DFT results

| Formula | Space group | System | Method | Remark | Bulk elastic modulus [GPa] | experiment |
|---|---|---|---|---|---|---|
| tetragonal Au5NiBi | P4/mmm | - | PET-OMat-S (machine-learned potential) | - | 99 | - |
| WN | Pnma | - | r2SCAN | - | 372 | WN (P-6m2): bulk modulus 383 GPa |
| tetragonal ordered Si0.5Ge0.5 | I-4 | - | PET-OMAD-S (machine-learned potential) | - | 76 | - |
| orthorhombic CuZn5 | Cmmm | - | MACE-MPA-0 (machine-learned potential) | - | 75 | - |
| tetragonal Y2Mn3CoSi4 | P-4m2 | - | PET-OMat-S (machine-learned potential) | - | 125 | - |
| cubic Sr2FeZnO6 | Fm-3m | - | CHGNet 0.3.0 (machine-learned potential) | - | 115 | - |
| rhombohedral ordered Cd0.25Mg0.75O | R-3m | - | SevenNet-l3i5 (machine-learned potential) | - | 146 | - |
| Ag2ZnSiS2Te2 | Cm | - | PET-MAD-S 1.6 (machine-learned potential) | - | 50 | - |
| rhombohedral Cu3Se2 | R32 | - | HSE06 | - | 68 | - |
| monoclinic TaCo2 | C2/m | - | PBEsol | - | 256 | - |
| rhombohedral BaMnS2O8 | R-3 | - | MACE-MPA-0 (machine-learned potential) | - | 49 | - |
| monoclinic ZnPb2S2Se | C2 | - | PET-OMAD-S (machine-learned potential) | - | 47 | - |
| cubic MnCu3 | Pm-3m | - | r2SCAN | not the ground state | 131 | - |
| cubic Nb3Pd | Pm-3n | - | r2SCAN | - | 195 | - |
| monoclinic Cd3HgSSe3 | Pm | - | Stillinger-Weber (force field) | - | 55 | - |
| tetragonal PdB | I41/amd | on the lattice of CoB | MACE-MPA-0 (machine-learned potential) | - | 656 | - |
| tetragonal ordered Ba0.75Ca0.25S | P4/mmm | - | PET-OMat-S (machine-learned potential) | - | 43 | - |
| monoclinic La2V2B3 | C2/m | - | PET-OMat-S (machine-learned potential) | - | 83 | - |
| Ga3Al3P4Sb2 | P3m1 | - | PBEsol | - | 69 | - |
| cubic elemental selenium | Pm-3m | - | vdW-DF2 | - | 53 | Se (hexagonal, P3121): bulk modulus 7.9 GPa (piston displacement) |
| LuSbO3 | R3m | - | PBEsol+D3(BJ) | - | 81 | - |
| Sc2AsSb | R-3m | - | MACE-MPA-0 (machine-learned potential) | - | 73 | - |
| orthorhombic calcium diiodide | Pnma | - | r2SCAN | - | 13 | - |
| orthorhombic Ag2SiTe3 | Imm2 | - | HSE06 | - | 42 | - |
| TiCu2Al | P4/mmm | - | HSE06 | - | 125 | - |
| tetragonal Ru3Ni3GeSi5 | P4mm | - | r2SCAN | - | 200 | - |
| tetragonal Ta8Ru3Zn | P4/mmm | - | MACE-MPA-0 (machine-learned potential) | - | 229 | - |
| rhombohedral BiSbSeTe2 | R3m | - | rVV10 | - | 37 | - |
| HgCoS2 | P63/mmc | - | MACE-MPA-0 (machine-learned potential) | doubtful: it relaxed to a cell whose proportions differ from the given one's by over 8% | 37 | - |
| orthorhombic V2Rh3Pt | Cmmm | - | MACE-MPA-0 (machine-learned potential) | - | 237 | - |
| tetragonal CoIr2Zn | P4mm | - | r2SCAN | doubtful | 218 | - |
| orthorhombic TaVPd4Ni2 | C222 | - | PET-OMat-S (machine-learned potential) | - | 191 | - |